Simulation summary

| compound | space group | lab value | theory | volume [Å³/atom] |
|---|---|---|---|---|
| rhombohedral InAl<sub>5</sub>Y<sub>2</sub>N<sub>8</sub> | R-3m | - | PBEsol | 10.3 |
| Sb2STe2 | R3m | - | MACE-MPA-0+D3(BJ) (machine-learned potential) | 28.4 |
| cubic Ag2O | Pn-3m | volume 17.50 Å³/atom (diffraction) | PET-OMat-S+D3(BJ) (machine-learned potential) | 17.9 |
| cubic AlB<sub>3</sub>Sb<sub>4</sub> | P-43m | - | PBEsol | 20.7 |